compound & symmetry & case & functional & remark & result & measured \\
\hline
L10 CoPt & #123 & - & PBE & - & magnetic moment per atom 1.1 μB per atom & net moment = 1.2 μB/atom \\
Mn2ZnAl & P4/mmm & -0.8% uniaxial strain along [001] & PET-OMat-S (machine-learned potential) & - & strain energy 0.465 meV per atom; tension-positive uniaxial stress -1.380 GPa & - \\
monoclinic Ge6 Si5 Sn1 & #5 & +2% uniaxial strain along [010] & SevenNet-l3i5 (machine-learned potential) & - & strain energy 2.108 meV per atom; tension-positive uniaxial stress 1.483 GPa & - \\
ScSbSeTe2 & - & sheet, +1% uniaxial strain along a shortest lattice vector, other dimensions held & HSE06 & doubtful & electron affinity (EA) 5.0 eV & - \\
tetragonal strontium magnesium tungstate & - & -3% biaxial strain in the (001) plane & PBEsol & - & atomic volume 12 Å3/atom & - \\
cubic Mn-Co-Ni compound MnCoNi$_2$ & #216 & - & PET-OMat-S (machine-learned potential) & - & minimum optical phonon frequency ω$_{min}$ at the Γ point (imaginary modes negative) 184.3 cm^-1 & - \\
rhombohedral C1 Ge1 Ta2 & #166 & on the lattice of Ta2CSi & PBE & - & computed E$_{gap}$ 0.0 eV & - \\
orthorhombic KTiHf$_2$O$_6$ (potassium titanium hafnium oxide) & #38 & - & SCAN & - & largest local magnetic moment (spin contribution) 0.904 Bohr magnetons & - \\